TaGdNaKO5 (space group P4/nmm) | r2SCAN0 | theoretical widest gap near the Fermi level: 5.884 eV | theoretical gap between filled and empty levels: 5.884 eV | largest spin moment on one atom: 6.976 μB
Zn2HgSeTe2 (space group Pm), neutral tellurium vacancy defect (site 2 of 4), 24-site supercell | WC | theoretical widest gap near the Fermi level: 0.448 eV | theoretical gap between filled and empty levels: 0.448 eV
SnSSe (space group Pm) | LDA | theoretical widest gap near the Fermi level: 0.619 eV | theoretical gap between filled and empty levels: 0.619 eV; vs experiment: SnSSe (alloy, P-3m1): band gap = 1.59 eV (nanostructure, diffuse reflectance)
fergusonite LaNbO4 (space group C2/c), Mo substituting for La, 1 in 4 | LDA | theoretical widest gap near the Fermi level: 2.241 eV | theoretical gap between filled and empty levels: 0.619 eV; vs experiment: undoped LaNbO4 (monoclinic fergusonite, C2/c): band gap = 4.35 eV (powder, UV-vis diffuse reflectance)